Calculated properties

With DFT-PBEsol, we obtain for β′-ZnCu (-2% (111) biaxial strain) a density of states within about 0.2 eV of the Fermi energy of 0.239 states/eV per atom, a mean Fermi velocity ⟨vF⟩ of 13.03 10⁵ m/s, a direction-averaged ωp of 9.812 eV, a ħω_p,ab of 9.830 eV, a Drude ħω_p (c-axis component) of 9.775 eV and a direction-averaged ρλ of 6.972 10⁻¹⁶ Ω m².
With DFT-PBEsol, we obtain for tetragonal AlGa2P3 in I-4m2 (at the lattice parameters of In2AlP3) a directional harmonic mean hole mass ⟨1/mh*⟩⁻¹ of 0.170 m0.
With DFT-PBE, we obtain for rock-salt CsBr a Voigt–Reuss–Hill shear modulus of 5.14 GPa, a polycrystalline Young's modulus (Hill) of 13.24 GPa, a single-crystal elastic constant C11 of 23.44 GPa, a single-crystal elastic constant C12 of 3.89 GPa and a single-crystal elastic constant C44 of 3.24 GPa. Experiment gives CsBr (Pm-3m) a shear modulus of 8.8 GPa and a Young's modulus of 22.7 GPa (polycrystal, 260 K, Hill average computed from single-crystal elastic constants).
Calculations on β-AlLi in Fd-3m (-3% strain applied along the [111] axis) with DFT-r2SCAN yield a strain energy of 6.187 meV atom⁻¹ and a uniaxial normal stress (compression negative) of -4.481 GPa.
Calculations on tetragonal GaInP2 in P4/mmm with DFT-PBEsol yield a lowest zone-center optical phonon frequency (negative if imaginary) of 44.62 1/cm.
With DFT-PBEsol, we obtain for rhombohedral AlScN2 in R-3m a computed bandgap energy of 0.65 eV.
With DFT-PBEsol, we obtain for OsAl2 in I4/mmm a mean atomic volume of 13.8 A^3/atom.
Calculations on clausthalite (PbSe) with DFT-PBE yield a Voigt–Reuss–Hill shear modulus of 27.44 GPa, a polycrystalline Young's modulus (Hill) of 68.91 GPa, a single-crystal elastic constant C11 of 116.4 GPa, a single-crystal elastic constant C12 of 12.36 GPa and a single-crystal elastic constant C44 of 17.36 GPa. As measured, PbSe (Fm-3m) has a shear modulus of 26.2 GPa (isotropic average of measured elastic constants), a Young's modulus of 64.8 GPa, a C11 of 124 GPa (cubic), a C12 of 19.3 GPa (rock salt, 298 K) and a C44 of 16.42 GPa (rock salt, 195.8 K).
Calculations on B3 BeSe (under 5 GPa) with GW (G₀W₀@PBE) yield a computed bandgap energy of 3.68 eV. As measured, BeSe (F-43m) at ambient pressure has a band gap of 4.2 eV.
With DFT-r2SCAN, we obtain for hexagonal TaB2 ((11-20) in-plane biaxial strain of -3%, no out-of-plane cell relaxation) an electron-phonon resistivity at 300 K of 7.8 micro-ohm cm. In the lab, unstrained TaB2 (P6/mmm) shows a resistivity of 14 μΩ cm (295 K, handbook value).
Calculations on rock-salt KBr with DFT-PBEsol yield a bulk modulus B of 16 GPa. In experiments on KBr (Fm-3m), the bulk modulus is 14.8 GPa (rocksalt, 293 K).
Calculations on trigonal Bi2SrO6 in P-31m with DFT-PBEsol yield a lowest zone-center optical phonon frequency (negative if imaginary) of 81.68 1/cm, a κl,avg (300 K) of 5.054 W/(m K), a κL (⊥ c, 300 K) of 6.005 W/(m K), a lattice thermal conductivity parallel to c (300 K) of 3.152 W/(m K) and a mean phonon thermal conductivity κph at 300 K, excluding phonon-isotope scattering of 5.061 W/(m K).
With optB88-vdW, we obtain for trigonal Mg2CaSb2 in P-3m1 (+0.5% (0001) biaxial strain) a computed smallest direct gap of 1.361 eV.
Calculations on trigonal Al2BAs3 in P3m1 (under +3.6% shear between [1-100] and [0001]) with PBEsol+D3(BJ) yield a strain energy of 2.947 meV atom⁻¹ and a stress in shear of 1.336 GPa.
With optB86b-vdW, we obtain for fluorite-type Sn2Pt in Fm-3m a mean atomic volume of 23.0 A^3/atom. In experiments on it, the volume is 22.19 Å³/atom (diffraction).
Calculations on alpha-GeTe in R3m (-2% (0001) biaxial strain) with DFT-PBEsol yield a Voigt–Reuss–Hill shear modulus of 36.26 GPa, a polycrystalline Young's modulus (Hill) of 86.60 GPa, a single-crystal elastic constant C11 of 114.7 GPa, a single-crystal elastic constant C12 of 23.34 GPa, a single-crystal elastic constant C13 of 28.11 GPa and a single-crystal elastic constant C33 of 56.73 GPa. Experimentally, unstrained GeTe (R3m) has a shear modulus of 23.4 GPa (ultrasonic pulse-echo time of flight). Experimentally, unstrained GeTe (rhombohedral, R3m) has a Young's modulus of 58.5 GPa (ceramic, 300 K, derived from ultrasonic sound velocities).
With RPBE, we obtain for defect chalcopyrite CdIn2Te4 in I-4 a computed bandgap energy of 0.99 eV. Experimentally, it has a band gap of 1.27 eV (optical absorption).
With DFT-PBEsol, we obtain for hexagonal SnKP in P63mc (remark: doubtful) an εs of 12.0.
Calculations on half-Heusler AlLiSi (under 2.5 GPa) with DFT-r2SCAN yield a mean atomic volume of 16.6 A^3/atom. In the lab, AlLiSi (F-43m) at ambient pressure shows a volume of 17.38 Å³/atom (diffraction).
Calculations on α-Zr in P63/mmc (under 4 GPa) with DFT-PBEsol yield a lowest zone-center optical phonon frequency (negative if imaginary) of 60.67 1/cm, a phonon-limited basal-plane resistivity at 300 K of 52.37 micro-ohm cm, a phonon-limited electrical resistivity ρc at 300 K of 41.71 micro-ohm cm, a total EPC strength λ of 0.759 and an electron MFP at 300 K of 2.979 nm. Experimentally, Zr (P63/mmc) at ambient pressure has a resistivity of 41.7 μΩ cm (273 K). Experimentally, Zr (hcp, P63/mmc) has an electron–phonon coupling constant of 0.41 (by McMillan's formula, Coulomb pseudopotential taken as 0.13). Experimentally, Zr (hcp, P63/mmc) at ambient pressure has a resistivity of 42.4 μΩ cm.
Calculations on NiTiGe half-Heusler with DFT-PBE yield a directional harmonic mean hole mass ⟨1/mh*⟩⁻¹ of 0.876 m0.
Calculations on AuCuIn in F-43m (on the lattice of AuAgIn) with PET-MAD-S 1.6 (machine-learned potential) yield a polycrystalline longitudinal sound velocity of 2.375 km/s, a transverse sound velocity vt of the polycrystalline aggregate of 0.259 km/s and a θD from the mean sound velocity of 31.39 K.
With DFT-r2SCAN, we obtain for rock-salt ZrC a density of states within about 0.4 eV of the Fermi energy of 0.132 states/eV per atom.
Calculations on Hf4CN2 in I4/mmm with DFT-PBEsol yield a mean atomic volume of 13.3 A^3/atom.